Formula  Symmetry  Case  Theory  Remark  Result  measured
N2 Pb1 Si1  P3m1, no. 156  -  PBE+D3(BJ)  doubtful  electron effective mass m* 0.59 m_0  -
columbite titanium dioxide  -  -  PBEsol  -  static dielectric constant ε0 66  TiO2 (rutile, P42/mnm): static permittivity 173 (single crystal, along the principal crystal axis)
scandium aluminate  R-3, no. 148  R3-type order, 64% pairs of dissimilar atoms  rigid-ion Morse (force field)  -  G_VRH 109.7 GPa; E_Hill 285.2 GPa; ω_max(Γ) of the simulation cell 857.3 1/cm; ΔE relative to the R3c configuration -9.622 meV atom⁻¹  ScAlO3 (perovskite, Pnma): shear modulus 140 GPa (isotropic aggregate)
Ga4 N1 P3  P-4m2, no. 115  +6.75% shear, axes [100] and [001]  r²SCAN  -  softest optical mode frequency at q = 0 (negative if unstable) 89.24 1/cm  -
Cs2 F6 Ni1 Tl1  Fm-3m, no. 225  -  PET-OMat-S (machine-learned potential)  without LO-TO splitting  top zone-centre optical mode 362 1/cm  -
Ge1 O6 Ti2  C222, no. 21  uniaxial [100] strain of +2.4%, laterally clamped  PBEsol  without LO-TO splitting  top zone-centre optical mode 974 1/cm  -
Ba2 Nb1 O6 Sn1  P4/mmm, no. 123  -  MACE-MPA-0 (machine-learned potential)  -  incompressibility 108 GPa  -
AlB2-type CaSi2  P6/mmm  -  SevenNet-l3i5 (machine-learned potential)  -  mean atomic volume 21 Å³/atom  CaSi2 (P-3m1): volume 22.25 Å³/atom (diffraction)
Al2 Cd1 Ga2 Mg1 O8  Imm2, no. 44  -  HSE06@PBE  -  theoretical Eg (direct) 4.483 eV  -
O9 Pb3 Ti2 Zr1  Pmm2, no. 25  under biaxial strain of +1% in the (001) plane  PET-MAD-S 1.6 (machine-learned potential)  -  mean atomic volume 14 Å³/atom  -
Ti2NbPt  Fm-3m  -  PBE  -  incompressibility 171 GPa  -
Nb3 Se7 Te1 W1  P3m1, no. 156  under biaxial strain of -0.75% in the (0001) plane  PBE+D3(BJ)  -  mean atomic volume 21 Å³/atom  -